gray tin (Sn), pressure: 6 GPa; PBEsol; atomic volume: 31.3 Å³/atom [experimental value: Sn (Fd-3m) at ambient pressure: volume = 34.19 Å³/atom (diffraction)]
Be2InN2Cl [P-6m2]; PET-OMAD-S+D3(BJ) (machine-learned potential); atomic volume: 10.7 Å³/atom
BaFe2TiO6 [R3], uniaxial strain ε = -1% along [0001]; PBEsol; atomic volume: 11.4 Å³/atom
PbCdSeTe [R3m]; PBEsol; atomic volume: 27.6 Å³/atom
SbAs [P21/m]; PBEsol; atomic volume: 26.1 Å³/atom [experimental value: SbAs (R-3m): volume = 25.35 Å³/atom (diffraction)]
ordered PdGe0.25Si0.75 [Pm], (001)-plane biaxial strain: +2.4%; PET-OMat-S (machine-learned potential); atomic volume: 15.8 Å³/atom
SmPd2Al2 [I4/mmm]; PBE; atomic volume: 19.8 Å³/atom
wüstite (FeO), (001)-plane biaxial strain: -1%; PBEsol; atomic volume: 9.5 Å³/atom [experimental value: unstrained FeO (Fm-3m): volume = 10.12 Å³/atom (298 K, diffraction)]